DFT results

HSE06 run on SrHF (F-43m, cubic) finished: calculated lowest direct bandgap = 6.043 eV
WC run on TaFePtNi (P4mm, tetragonal) finished: D(E) averaged from about 0.2 eV below to about 0.2 eV above E_F = 0.956 states/eV per atom, mean Fermi velocity ⟨v_F⟩ = 3.157 10⁵ m/s, electron spin polarization in an energy window around E_F = -46.39 %, maximum local spin moment = 2.892 μ_B
PBE run on gamma TiAl finished: D(E) averaged from about 0.2 eV below to about 0.2 eV above E_F = 0.902 states/eV per atom, mean Fermi velocity ⟨v_F⟩ = 3.699 10⁵ m/s
PBEsol run on Hf8C3N3 (C2/m, monoclinic), C2/m site ordering, fraction of unlike pairs = 33% finished: formation energy from the elements = -1.29 eV/atom
rSCAN run on Ti2Si3C5 (R3m, rhombohedral), +2.4% (0001) biaxial strain finished: calculated lowest direct bandgap = 1.428 eV
PBE+D3(BJ) run on 2H-SnS2 (P-3m1), -3.6% biaxial strain in the (0001) plane, other dimensions held finished: avg. NN distance r_NN = 2.544 Å, d_min(S–first shell) = 2.544 Å, largest S–ligand distance in the first coordination shell = 2.544 Å
r2SCAN run on BaW6O18 (P6mm, hexagonal) (remark: doubtful: it includes the strain energy of another functional's geometry) finished: formation energy from the elements = -2.40 eV/atom
TPSS run on BiSb3Se2Te4 (Imm2), at 1.5 GPa finished: calculated E_gap = 0.00 eV
r2SCAN run on Al3NPAs (P3m1, trigonal), +2% (0001) biaxial strain (remark: without LO-TO splitting) finished: highest phonon wavenumber at q = 0 (without LO–TO splitting) = 693 cm^-1
PBEsol run on NbP (I41md, tetragonal) finished: single-crystal elastic constant C44 = 104.3 GPa, Poisson's ratio ν_H in the Hill approximation = 0.269, v_L (polycrystal) = 7.275 km/s, transverse sound velocity v_t of the polycrystalline aggregate = 4.088 km/s, θ_D from elastic constants = 542.7 K; vs experiment: C44 109 GPa (tetragonal non-centrosymmetric, single crystal, 77 K, ultrasound pulse-echo)
WC run on ordered Ba0.5Sr0.5F2 (P4/nmm, tetragonal) finished: calculated E_gap = 6.82 eV
MACE-MPA-0 (machine-learned potential) run on CaZrO3 (Cm, monoclinic), -1.6% (010) biaxial strain finished: E_strained − E_unstrained = 3.827 meV/atom, average in-plane normal stress (+ tensile, − compressive) = -3.120 GPa
PBEsol run on Zr3Sn3N8 (P-6, hexagonal) (remark: doubtful) finished: cell volume per atom = 16.9 A^3/atom
rVV10 run on otavite (CdCO3) finished: electron effective mass = 0.54 m_e
PBEsol run on Hf2ZrSiO8 (Cmmm), on the lattice of Hf2ZrTiO8 finished: hole conductivity effective mass (directional harmonic mean) = 2.355 m_e
PBE run on Li2HfWO6 (C2, monoclinic) finished: unit cell dimension a = 5.120 Å, unit cell dimension b = 9.790 Å, lattice parameter c = 5.130 Å, calculated density = 6.220 g/cm^3, avg. NN distance r_NN = 1.979 Å, lattice angle β of the conventional cell = 101.4 deg
PBEsol run on ordered In0.5Ga0.5Te (R-3m, rhombohedral) finished: basal-plane ρλ = 11.86 10⁻¹⁶ Ω m², ρλ along the c-axis = 12.77 10⁻¹⁶ Ω m²
PBEsol run on LiNiO2 (C2/m, monoclinic) (remark: doubtful: it includes the strain energy of another functional's geometry) finished: relative total energy (R-3m phase taken as zero) = -2.30 meV/atom
rigid-ion Morse (force field) run on ZrGe2SiO8 (Cmm2, orthorhombic) finished: cell volume per atom = 10.0 A^3/atom
rSCAN run on HfCrCN (P3m1, trigonal) finished: D(E) averaged from about 0.2 eV below to about 0.2 eV above E_F = 0.393 states/eV per atom, mean Fermi velocity ⟨v_F⟩ = 3.173 10⁵ m/s
PBEsol run on K2TaPO6 (Fm-3m, cubic) finished: formation energy from the elements = -2.28 eV/atom
PBE+D3 run on Cs2Au4CdS4 (Ibam, orthorhombic) finished: electron effective mass = 0.48 m_e
PET-OMat-S (machine-learned potential) run on Rb2GeSe3 (C2/m) finished: cell volume per atom = 36.8 A^3/atom; vs experiment: volume 33.99 Å³/atom (diffraction)
PBEsol run on HfZrTi2Si4 (Pm, monoclinic), +3% uniaxial deformation along [010], cell otherwise fixed (remark: doubtful: the k-mesh, or the interpolation on it, may be too coarse) finished: D(E) averaged from about 0.2 eV below to about 0.2 eV above E_F = 0.279 states/eV per atom
PBEsol run on LaBiAl2O6 (I-42m, tetragonal), uniaxial [001] strain of -1% finished: electron effective mass = 0.29 m_e
MACE-MPA-0 (machine-learned potential) run on BaPbNb2O6 (P4/mmm) finished: single-crystal elastic constant C44 = 41.13 GPa, Poisson's ratio ν_H in the Hill approximation = 0.348, v_L (polycrystal) = 5.750 km/s, transverse sound velocity v_t of the polycrystalline aggregate = 2.777 km/s, θ_D from elastic constants = 384.1 K
PBEsol run on ZrGe3O8 (C2/m, monoclinic) finished: electron effective mass = 0.31 m_e
HSE06@PBE run on InTeI, sheet, +1.5% uniaxial strain along a shortest lattice vector finished: valence band maximum below the vacuum level = 6.75 eV
r2SCAN run on InGa2P2As (P3m1, trigonal) finished: formation energy from the elements = -0.40 eV/atom
PBEsol+D3(BJ) run on GaAl2N3 (Immm, orthorhombic), uniaxial [100] strain of +1.6% finished: calculated E_gap = 2.66 eV; vs experiment: GaAl2N3 (alloy, P63mc): band gap 4.87 eV (film, optical transmittance and reflectance)
PBEsol run on HfSn2SiO8 (Cmm2) finished: hole conductivity effective mass (directional harmonic mean) = 1.659 m_e, Voigt–Reuss–Hill shear modulus = 110.9 GPa, E_VRH = 285.1 GPa, Poisson's ratio ν_H in the Hill approximation = 0.285, v_L (polycrystal) = 7.189 km/s
HSE06@PBE run on SnGeSiN4 (P21/m, monoclinic) finished: calculated lowest direct bandgap = 3.343 eV